Simulation summary

According to MS1, CaNi2GeSi (space group P4/nmm) has a formation energy from the elements of -0.51 eV/atom.
At the EAM (force field) level, tetragonal Co₄Cu₃ (space group I4/mmm) shows a bulk elastic modulus of 143 GPa.
According to PET-OMat-S (machine-learned potential), hexagonal NpB₂ (neptunium diboride) (space group P6/mmm) has a volume of 10.8 Å3/atom. Experimentally, NpB2 (P6/mmm) has a volume of 11.49 Å³/atom (diffraction).
According to HSE06+D3(BJ), CFN (space group I4mm) has a calculated direct gap E_g,dir of 7.912 eV.